Computed values

According to r²SCAN, a Rh$_{Nb}$ center in lanthanum niobate (LaNbO$_{4}$) (space group No. 88) (1/8 substitution) has a substitution energy of 9.77 eV.
According to PBEsol, a (100) slab of Rh$_{5}$Ge$_{3}$ (space group No. 55) (10.8 Å thin film) has a surface energy of 1.73 J/m².
According to HSE06, an As$_{P}$ center in Mg$_{2}$BiPO$_{6}$ (space group No. 63) (1/4 substitution) has a lattice constant a of 7.839 Å, a lattice constant b of 12.07 Å, a lattice constant c of 5.308 Å, a mean distance from the doped site to its 4 nearest neighbours of 1.672 Å and a change in volume per atom of 1.548 %.
According to mBEEF, a Sb$_{Se}$ center in Cd$_{6}$SSe$_{2}$Te$_{3}$ (space group No. 25) (1/4 substitution) (remark: doubtful: it includes the strain energy of another functional's geometry) has a substitution energy of 2.01 eV.
According to PBEsol, Ti2CrZn (space group P4/mmm) has an energy of formation of -0.13 eV per atom.
According to r²SCAN, FrLi2As (space group Pmmn) (remark: doubtful) has a hole mass (harmonic mean over directions) of 0.432 m_e.
According to r²SCAN+rVV10, RbCsAu$_{4}$As$_{2}$ (space group No. 22) has a median energy of the optical transitions of 2.249 eV.
At the HSE06 level, an As$_{S}$ center in Ga$_{2}$S$_{2}$Te (space group No. 109) (1/12 substitution) shows a computed widest gap near the Fermi level of 2.413 eV and a computed gap between filled and empty levels of 0.000 eV.
At the HSE06 level, a Va$_{As}^{0}$ center (8-fold site) in CsMg$_{4}$As$_{3}$ (space group No. 123) (periodic cell with 32 atoms) (remark: doubtful) shows a computed widest gap near the Fermi level of 0.594 eV and a net spin moment of the cell of 1 μB.
According to LDA, a (100) slab of Cs$_{2}$PbBrI$_{3}$ (space group No. 71) (8.8 Å thin film) has an ionization potential of 5.37 eV.
At the PBEsol+DMFT level, the (11-20) surface of LaCo2 (space group P6/mmm) (9.7 Å film) shows a largest lasting moment of a d shell in the paramagnet of 0.930 μB, a largest instantaneous moment of a d shell of 1.612 μB and a mass enhancement of the quasiparticles of 2.385.
At the PBEsol level, Ti$_{2}$WCo$_{3}$AlGe$_{2}$ (space group No. 6) shows a computed band gap of 0.00 eV.
At the vdW-DF level, an Al$_{Ni}^{0}$ center in NiCu$_{2}$Al (space group No. 119) (periodic cell with 32 atoms) shows a density of states within about 0.4 eV of the Fermi level of 0.394 states/eV per atom.
At the r²SCAN level, a neutral As vacancy (site 1 of 3) in Ga4BAs3Sb2 (space group R3m) (40-atom cell) shows a mean outward shift of the defect site's first shell of neighbours of -0.618 Å and a largest shift of a host atom of 2.514 Å.
According to LDA, a freestanding sheet of YBiO$_{2}$I$_{2}$ (space group No. 99) (layer number N = 1) has a cleavage energy of 0.17 J/m².
According to WC, ordered Ge$_{0.25}$Si$_{0.75}$ (space group No. 59) has a computed band gap of 0.45 eV.
According to PBEsol, a Te$_{Cl}$ center (site 1 of 2) in ordered RbCl$_{0.75}$Br$_{0.25}$ (space group No. 139) (1/15 substitution) has a computed widest gap near the Fermi level of 3.117 eV and a computed gap between filled and empty levels of 0.000 eV.
At the r²SCAN+D3(BJ) level, an Au$_{Pt}$ center in Ca$_{2}$RhPt$_{3}$ (space group No. 166) (1/12 substitution) shows a substitution energy of 0.73 eV.
According to PBEsol, a Sc$_{Zr}$ center in Zr$_{2}$AgS$_{4}$ (space group No. 141) (1/8 substitution) has a density of states within about 0.4 eV of the Fermi level of 0.348 states/eV per atom.
According to MS2, Zr6CuBi2 (space group P-62m) has a density of states within about 0.4 eV of the Fermi level of 0.820 states/eV per atom.
According to PBEsol, a Va$_{Si}^{0}$ center (5-fold site) in BaPtSi$_{3}$ (space group No. 107) (relative to the pure elements, supercell of 25 atoms) has a defect formation energy of 1.57 eV.
According to PBEsol, a (110)-cut slab of MnPt$_{2}$Al (approximately 12 Å thick, with Zn on the outermost Al sites) has a density of states within about 0.2 eV of the Fermi level of 0.460 states/eV per atom, a spin polarisation near the Fermi level of -25.79 % and a largest spin moment on one atom of 4.144 μB.
At the r²SCAN level, Mg$_{2}$PdSn$_{2}$ (space group No. 141) shows a lattice constant a of 4.677 Å, a lattice constant c of 19.61 Å, a density of 6.076 g/cm³, a mean distance to the nearest neighbour of 2.751 Å and a shortest distance between two atoms of 2.736 Å.
At the HSE06 level, CaSn3Se4 (space group Pm-3m) shows an energy of formation of -0.85 eV per atom.
According to r²SCAN, V$_{6}$CrGa (space group No. 200) has a bulk modulus of 198 GPa.
According to PBEsol, Pt3Al (space group Pm-3m) has an energy of formation of -0.71 eV per atom. Measurements on Pt3Al (P4/mbm) find a formation enthalpy of -280 kJ/mol (quoted from the de Boer 1988 and Pretorius 1991 compilations).
At the TM level, the (110) surface of PdNiSb (space group F-43m) (4.1 Å film) shows a computed band gap of 0.00 eV.
At the PBEsol level, Sr$_{2}$PbSnO$_{6}$ (space group No. 14) shows a volume of 14.0 Å³ per atom.
According to HSE06, Na$_{8}$Mo$_{2}$N$_{4}$S$_{3}$O (space group No. 1) (remark: doubtful: the cell and its end members may not have kept one structure) has an energy of mixing from Na4MoN2O2 and Na4MoN2S2 in the P-1 structure of 9.282 meV/atom.
According to PBEsol, a Cl$_{O}$ center (5-fold site) in Rb$_{2}$Sb$_{2}$Al$_{2}$O$_{7}$ (space group No. 164) (1/14 substitution) has a substitution energy of 2.72 eV.
At the HSE06 level, a (110) slab of Mg$_{8}$Au$_{3}$Sn$_{2}$ (space group No. 65) (7.6 Å thin film) (remark: doubtful: it includes the strain energy of another functional's geometry) shows a surface energy of 0.63 J/m².
At the r²SCAN level, a (11-20) slab of Ba$_{2}$AuP (space group No. 166) (13.9 Å thin film) shows an ionization potential of 3.23 eV.